Calculated properties

According to vdW-DF-cx, NbHSe₂ (space group R3m) has a calculated smallest direct band-gap energy E_g,dir of 1.80 eV. Experiment gives CuI (F-43m) a band gap of 3.1 eV (approximate value). At the HSE level, wurtzite CuI shows a calculated smallest direct band-gap energy E_g,dir of 2.76 eV. At the HSEsol level, MgS₂ (space group P4̄2₁m) shows a calculated smallest direct band-gap energy E_g,dir of 2.83 eV, a density of 2.53 g/cc and a ΔE vs. competing phases of 200 meV atom⁻¹. According to HSE, Cs₂AuBi (space group Cmcm) has a calculated smallest direct band-gap energy E_g,dir of 1.50 eV. At the r²SCAN level, BaCu2O4 (space group Fmmm) shows a calculated smallest direct band-gap energy E_g,dir of 1.43 eV. According to HSEsol, CsHfO₂F (space group P4/mmm) has a calculated smallest direct band-gap energy E_g,dir of 4.75 eV, a bandgap calculated with spin–orbit coupling (SOC) of 4.14 eV, a density of 7.99 g/cc and a ΔE vs. competing phases of 255 meV atom⁻¹. According to GGA-PBE, K2SeO3 (space group P-3m1) has a calculated smallest direct band-gap energy E_g,dir of 4.54 eV. Experiment gives LiAsSe2 (Cc) a band gap of 1.06 eV (powder). According to HSE, beta-LiAsSe₂ has a calculated smallest direct band-gap energy E_g,dir of 1.35 eV. According to r²SCAN, KCr₂RuO₆ (space group C222₁) has a calculated smallest direct band-gap energy E_g,dir of 0.50 eV. According to HSE, Cs2MnGaH6 (space group P-3m1) has a calculated smallest direct band-gap energy E_g,dir of 3.04 eV. According to HSE, RbBaPdS₇ (space group C2/m) has a calculated smallest direct band-gap energy E_g,dir of 1.67 eV. According to HSE, Ag₂Au₄S₃ (space group P3̄m1) has a calculated smallest direct band-gap energy E_g,dir of 2.91 eV.